Benchmark for C6H8Cl2CuN2 (C2/m)

Volume. Calculations give 10.25 Å³/atom with r2SCAN+rVV10. In the lab it is 10.72 Å³/atom (93 K, diffraction).